DFT results

Calculations on cubic Mg₄HfN₄ in P-43m, No. 215 with DFT (PBE) yield a static dielectric constant of 11.
With PET-OMAD-S (machine-learned potential), we obtain for monoclinic PtReS₄ in P2/m, No. 10 (remark: doubtful: it includes the strain energy of another functional's geometry) an E_f of -0.3 eV per atom.
With DFT (PBEsol), we obtain for tetragonal Eu₂SeTe in P4/mmm, No. 123 an avg. Fermi velocity v_F of 1.418 10⁵ m/s and a highest spin magnetic moment among all atomic sites of 6.590 Bohr magnetons.
With DFT (PBEsol), we obtain for orthorhombic Pb₅SSe₂Te₂ in Imm2, No. 44 a density of 8.231 g cm⁻³, a mean nearest-neighbor separation of 3.042 Å, a length of lattice vector a of 4.377 Å, a lattice parameter b of 6.231 Å, a lattice parameter c of 21.91 Å and an average of the 6 shortest interatomic distances from the Pb site of 3.107 Å.
With revPBE+D3, we obtain for AlN (-4.5% strain along the [11-20] axis, no transverse cell relaxation) an orientationally averaged effective hole mass (harmonic average) of 0.832 m_e.
Measurements on SiC (R3m) find a volume of 10.36 Å³/atom (diffraction). Calculations on trigonal SiC in P3m1, No. 156 with DFT (PBEsol) yield a cell volume per atom of 10 Å³/atom.
Experiment gives unstrained CdTe (F-43m) a band gap of 1.45 eV (298 K). With B3LYP, we obtain for CdTe (+1.2% (001) biaxial strain) a computed lowest direct band-gap energy E_dir of 1.444 eV.
With DFT (PBEsol), we obtain for monoclinic Pb₃ZrTi₂O₉ in Pm, No. 6 (+1.5% (001) biaxial strain) a cell volume per atom of 13 Å³/atom.
Calculations on monoclinic AgSbO₂ in C2/m, No. 12 with SevenNet-0 (machine-learned potential) yield a cell volume per atom of 18 Å³/atom.
With optB86b-vdW, we obtain for WS2 in P63/mmc (+2.4% biaxial strain in the (0001) plane, other dimensions held) a minimum optical phonon frequency ω_min at the Γ point (imaginary modes negative) of 22.61 cm-1.
With DFT (PBE), we obtain for orthorhombic Ti₂GeSi₃ in C222, No. 21 (uniaxial [001] strain of -0.75%) a cell volume per atom of 15 Å³/atom.
With revPBE, we obtain for MgCoTe2 in P-4m2 (remark: not the ground state; doubtful) a minimum optical phonon frequency ω_min at the Γ point (imaginary modes negative) of 65.98 cm-1.
With DFT (LDA), we obtain for CuPt-ordered Ga₂PAs (constrained to the Al₂PAs lattice) a minimum optical phonon frequency ω_min at the Γ point (imaginary modes negative) of 69.24 cm-1.
With DFT (LDA), we obtain for MnHgTe2 in R3m (remark: not the ground state) a cell volume per atom of 32 Å³/atom.
With DFT (LDA), we obtain for tetragonal MgTiO₃ in P4mm, No. 99 (remark: doubtful) an electron effective mass of 0.87 m_e.
Calculations on hexagonal BaSrHg₁₀ in P6/mmm, No. 191 with PET-OMAD-S (machine-learned potential) (remark: without LO-TO splitting) yield a highest phonon wavenumber at q = 0 (without LO–TO splitting) of 129 cm-1.